Simulation summary

* TaWIr3Co3 (Amm2): HSE12 magnetic moment 0.64 μB per atom
* hcp Er: HSE06 magnetic moment 3.76 μB per atom; vs measured: saturation moment per atom = 9.1 μB (low-temperature saturation magnetization)
* WCo (R3̄m, no. 166), (112̄0) surface, thickness t = 5.4 Å: PBEsol+SOC magnetic moment 0.36 μB per atom
* Cr₂Pd₂C, (101̄1) surface slab, ~7 Å thick, indexed on the ordered crystal's axes, outermost Cr replaced by Mn: r2SCAN magnetic moment 1.07 μB per atom
* Hf₅Mn₄Ga (P4/mmm, no. 123), (110) surface, thickness t = 4.5 Å: HISS magnetic moment 1.08 μB per atom
* Mn2Ga3 (P4/m): HISS magnetic moment 1.52 μB per atom
* CoAgCu (C2/m, no. 12), (110) surface, thickness t = 10.1 Å: vdW-DF2 magnetic moment 0.53 μB per atom
* Co₄Zn (I4/m, no. 87), (101) surface, thickness t = 8.9 Å: HSE06 (remark: doubtful: the cells may be in different spin or electronic states, so their differences needn't come from the stated change) magnetic moment 1.47 μB per atom